| Crystal | Symmetry | Case | experimental value | Method | Result |
|---|---|---|---|---|---|
| tetragonal SrAcAlO₄ | I4mm, No. 107 | - | - | r²SCAN | a 3.799 Å; cell length c 12.90 Å; D_calc 7.237 g/cm³; average nearest-neighbor distance 2.138 Å |
| Ti3GaN | Pm-3m | - | - | r²SCAN | a 4.092 Å; D_calc 5.509 g/cm³; average nearest-neighbor distance 2.216 Å; average nearest-neighbor distance around Ga (CN = 12) 2.894 Å |
| orthorhombic BaAsF | Cmcm, No. 63 | (001)-plane biaxial strain: -2% | - | r²SCAN | a 4.422 Å; b lattice parameter 14.45 Å; cell length c 4.366 Å; D_calc 5.505 g/cm³; average nearest-neighbor distance 2.579 Å; shortest F–neighbor distance in the first coordination shell 2.618 Å |
| rhombohedral Ni₂PtAg₃Bi₆ | R3̄, No. 148 | - | - | r²SCAN | a 7.542 Å; cell length c 17.00 Å; D_calc 11.24 g/cm³; average nearest-neighbor distance 2.768 Å; shortest Pt–neighbor distance in the first coordination shell 2.846 Å; longest Pt bond length in the first coordination shell 2.847 Å |
| orthorhombic Pt₃Au₆ZnHg₂ | Cmm2, No. 35 | - | - | r²SCAN | a 4.099 Å; b lattice parameter 12.40 Å; cell length c 8.132 Å; D_calc 17.95 g/cm³; average nearest-neighbor distance 2.774 Å; shortest Hg–neighbor distance in the first coordination shell 2.805 Å |
| tetragonal MgTe | P4₂/mnm, No. 136 | at a pressure of 0.5 GPa | MgTe (wurtzite, P63mc) at ambient pressure: density 3.85 g/cm³ | r²SCAN | a 7.741 Å; cell length c 4.634 Å; D_calc 3.633 g/cm³; average nearest-neighbor distance 2.768 Å; shortest Mg–neighbor distance in the first coordination shell 2.768 Å; longest Mg bond length in the first coordination shell 2.805 Å |
| rhombohedral Rh₄SiP | R3̄m, No. 166 | - | - | r²SCAN | a 3.923 Å; cell length c 19.12 Å; D_calc 9.204 g/cm³; average nearest-neighbor distance 2.374 Å |
| rhombohedral InGaN₂ | R3m, No. 160 | (0001)-plane biaxial strain: -1% | - | r²SCAN | a 3.326 Å; cell length c 16.68 Å; D_calc 6.628 g/cm³; average nearest-neighbor distance 1.990 Å; shortest Ga–neighbor distance in the first coordination shell 1.920 Å; longest Ga bond length in the first coordination shell 2.016 Å |
| hexagonal TiNbCAs | P6₃mc, No. 186 | - | - | r²SCAN | a 3.277 Å; cell length c 11.85 Å; D_calc 6.863 g/cm³; average nearest-neighbor distance 2.303 Å |
| CdAl4Sb4S | R3m | - | - | HSE06 | a 4.336 Å; cell length c 52.70 Å; D_calc 4.292 g/cm³; average nearest-neighbor distance 2.583 Å |
| TiSnSe4 | P-3m1 | - | - | r²SCAN+D3(BJ) | a 3.698 Å; cell length c 12.27 Å; D_calc 5.516 g/cm³; average nearest-neighbor distance 2.630 Å |
| trigonal Mg₃Sb₂ | P3̄m1, No. 164 | - | a = 4.58 Å (α, hP5), density 4.09 g/cm³ | PBEsol | a 4.549 Å; cell length c 7.175 Å; D_calc 4.087 g/cm³; average nearest-neighbor distance 2.871 Å |
| orthorhombic Sc₄AsSb₃ | Cmmm, No. 65 | - | - | r²SCAN | a 8.198 Å; b lattice parameter 11.57 Å; cell length c 4.078 Å; D_calc 5.325 g/cm³; average nearest-neighbor distance 2.849 Å |
| tetragonal Pd₈TeS | P4̄, No. 81 | (001)-plane biaxial strain: -2.4% | - | r²SCAN | a 5.166 Å; cell length c 5.946 Å; D_calc 10.58 g/cm³; average nearest-neighbor distance 2.420 Å; shortest S–neighbor distance in the first coordination shell 2.371 Å; longest S bond length in the first coordination shell 2.452 Å |
| orthorhombic FeAs₂O | Pmc2₁, No. 26 | -3.6% [100] uniaxial strain | - | r²SCAN+D3(BJ) | a 3.374 Å; b lattice parameter 7.466 Å; cell length c 5.958 Å; D_calc 4.906 g/cm³; average nearest-neighbor distance 2.014 Å; shortest O–neighbor distance in the first coordination shell 1.869 Å |
| rhombohedral Ga₇P₃As₄ | R3m, No. 160 | - | - | r²SCAN | a 3.941 Å; cell length c 67.60 Å; D_calc 4.825 g/cm³; average nearest-neighbor distance 2.398 Å |
| trigonal CaTlSbCl₆ | P312, No. 149 | - | - | r²SCAN | a 7.057 Å; cell length c 6.820 Å; D_calc 3.269 g/cm³; average nearest-neighbor distance 2.739 Å; average nearest-neighbor distance around Cl (CN = 2) 2.706 Å |
| tetragonal LuCoIrGe₂ | I4̄m2, No. 119 | (001)-plane biaxial strain: +1.5% | - | r²SCAN | a 4.052 Å; cell length c 10.04 Å; D_calc 11.51 g/cm³; average nearest-neighbor distance 2.541 Å; shortest Co–neighbor distance in the first coordination shell 2.397 Å; longest Co bond length in the first coordination shell 2.397 Å |
| Pb3Sn2Se2Te3 | Imm2 | - | - | r²SCAN | a 4.463 Å; b lattice parameter 6.358 Å; cell length c 22.40 Å; D_calc 7.314 g/cm³; average nearest-neighbor distance 3.105 Å |
| Cu3AgIn | Cm | - | - | r²SCAN | a 8.066 Å; b lattice parameter 4.097 Å; cell length c 5.625 Å; D_calc 9.429 g/cm³; average nearest-neighbor distance 2.587 Å; lattice parameter β (conventional cell) 128.5 degrees |
| AgPS | Pnma | at 3 GPa | - | HSE06 | a 11.88 Å; b lattice parameter 3.469 Å; cell length c 5.834 Å; D_calc 4.721 g/cm³; average nearest-neighbor distance 2.172 Å; shortest Ag–neighbor distance in the first coordination shell 2.402 Å |
| rhombohedral Bi₃InS₆ | R3m, No. 160 | (0001)-plane biaxial strain: +4.5% | - | r²SCAN+D3(BJ) | a 4.135 Å; cell length c 52.93 Å; D_calc 5.936 g/cm³; average nearest-neighbor distance 2.758 Å; shortest Bi–neighbor distance in the first coordination shell 2.740 Å; longest Bi bond length in the first coordination shell 3.002 Å |
| T′-type La₃Ni₂O₆ | - | - | a = 3.969, c = 19.315 Å (298 K, diffraction) | PBEsol | a 3.897 Å; cell length c 19.36 Å; D_calc 7.116 g/cm³; average nearest-neighbor distance 2.145 Å |
| tetragonal InAlP₂ | P4̄m2, No. 115 | (110)-plane biaxial strain: +0.5% | - | r²SCAN | a 4.013 Å; cell length c 5.718 Å; D_calc 3.674 g/cm³; average nearest-neighbor distance 2.429 Å; shortest Al–neighbor distance in the first coordination shell 2.391 Å; longest Al bond length in the first coordination shell 2.391 Å |
| trigonal VBr₂ | P3̄m1, No. 164 | - | a = 3.768, c = 6.18 Å (CdI2 type), density 4.58 g/cm³ (298 K) | r²SCAN+D3(BJ) | a 3.799 Å; cell length c 6.134 Å; D_calc 4.564 g/cm³; average nearest-neighbor distance 2.637 Å; average nearest-neighbor distance around Br (CN = 3) 2.637 Å |
| bismuthinite (Bi₂S₃) | Pnma, No. 62 | - | a = 11.269, b = 3.972, c = 11.129 Å (diffraction, on the paper's own axes), density 6.78 g/cm³ (bismuthinite) | r²SCAN+D3(BJ) | a 11.36 Å; b lattice parameter 3.982 Å; cell length c 11.07 Å; D_calc 6.820 g/cm³; average nearest-neighbor distance 2.653 Å; shortest S–neighbor distance in the first coordination shell 2.607 Å |
| K2ZnTe2 | Ibam | - | - | HSE06 | a 7.342 Å; b lattice parameter 14.12 Å; cell length c 6.988 Å; D_calc 3.658 g/cm³; average nearest-neighbor distance 3.036 Å |
| MoF5 | C2/c | - | MoF5 (monoclinic, C2/m): density 3.5 g/cm³ (298 K) | r²SCAN+rVV10 | a 9.393 Å; b lattice parameter 4.882 Å; cell length c 7.521 Å; D_calc 4.033 g/cm³; average nearest-neighbor distance 1.867 Å; lattice parameter β (conventional cell) 114.2 degrees |
| monoclinic SnGeSi | C2/m, No. 12 | (100)-plane biaxial strain: -1.6% | - | r²SCAN | a 13.81 Å; b lattice parameter 4.080 Å; cell length c 5.818 Å; D_calc 4.887 g/cm³; average nearest-neighbor distance 2.460 Å; shortest Sn–neighbor distance in the first coordination shell 2.591 Å |
| tetragonal Sc₃InN₄ | I4/mmm, No. 139 | -1% [001] uniaxial strain | - | r²SCAN | a 4.559 Å; cell length c 9.032 Å; D_calc 5.408 g/cm³; average nearest-neighbor distance 2.234 Å; shortest Sc–neighbor distance in the first coordination shell 2.186 Å; longest Sc bond length in the first coordination shell 2.281 Å |
| InGaBP3 | P63mc | -1% biaxial strain in the (0001) plane | - | r²SCAN | a 3.690 Å; cell length c 19.04 Å; D_calc 4.266 g/cm³; average nearest-neighbor distance 2.206 Å; shortest Ga–neighbor distance in the first coordination shell 2.309 Å; longest Ga bond length in the first coordination shell 2.309 Å |
| tetragonal TiWCN | I4₁md, No. 109 | - | - | r²SCAN | a 4.291 Å; cell length c 8.705 Å; D_calc 10.68 g/cm³; average nearest-neighbor distance 2.103 Å |